Q: What does r2SCAN give for a neutral interstitial helium atom in Ga4PtRu2 in I4/mmm, no. 139 (28 atoms per supercell)?
A: The density of states within about 0.4 eV of the Fermi level is 0.370 states/eV per atom.

Task: estimate the HSE06 result for a neutral copper vacancy defect (site 1 of 2) in Cu3AsSe4 in Pmn2_1, no. 31 (32 atoms per supercell).
Answer: density of states within about 0.4 eV of the Fermi level 0.228 states/eV per atom

Task: estimate the PBEsol result for Si substituting for B (next to 2 N) in B5N2P2As in I-4m2 (1 in 25).
Answer: substitution energy 1.22 eV

Task: estimate the r2SCAN result for substitutional gallium on the nickel site in wolframite-type MoNiO4 (1/4 substitution) (remark: not the ground state).
Answer: substitution energy -1.24 eV

Q: What does SOGGA give for substitutional tin on the antimony site (site 1 of 3) in δ-Sb2Te (1/24 substitution) (remark: doubtful: it includes the strain energy of another functional's geometry)?
A: The substitution energy is 0.03 eV.

Task: estimate the HSE06 result for In substituting for Hg in HgZn3S3Te in Cm (1 in 4) (remark: doubtful).
Answer: calculated widest gap near the Fermi level 0.328 eV

Q: What does r2SCAN give for the (100) surface of Tl2HSBr in P21/m (6.0 Å film)?
A: The electron affinity is 2.51 eV.

Q: What does AM05 give for substitutional platinum on the titanium site in ramsdellite TiO2 (1/8 substitution) (remark: doubtful: it includes the strain energy of another functional's geometry)?
A: The substitution energy is 7.78 eV.

Q: What does MEAM (force field) give for the (110) NiFe2Mn surface in P4mm, no. 99 (film thickness 5.2 Å)?
A: The surface energy is 2.06 J/m².

Task: estimate the MS-B86bl result for NiCu2 in P-3m1.
Answer: density of states within about 0.2 eV of the Fermi level 0.587 states/eV per atom and mean Fermi velocity 4.858 10⁵ m/s

Q: What does r2SCAN+D3(BJ) give for Zr2HfS2Te4 in Cm, no. 8?
A: The formation energy is -1.30 eV per atom.

Task: estimate the PBEsol result for the (110) AgTi2Zr3 surface in P4/mmm, no. 123 (film thickness 6.5 Å) (remark: doubtful).
Answer: density of states within about 0.2 eV of the Fermi level 1.482 states/eV per atom

Q: What does r2SCAN give for hP12-WB2?
A: The lattice constant a is 3.010 Å and the lattice constant c is 13.97 Å.
In experiments on it, a = 2.986, c = 13.887 Å (polycrystal, Guinier X-ray powder diffraction).

Q: What does r2SCAN give for a neutral silicon vacancy defect (11-fold site) in Ru3Ta2Si2 in R3m, no. 160 (supercell size: 28 atoms, reference: pure elements)?
A: The formation energy is 5.17 eV.

Task: estimate the TM result for ScPd6Ga2 in C2/m.
Answer: calculated band gap 0.00 eV

Task: estimate the LDA+U result for the (11-20) UKF6 surface in R-3, no. 148 (film thickness 7.7 Å).
Answer: calculated band gap 4.15 eV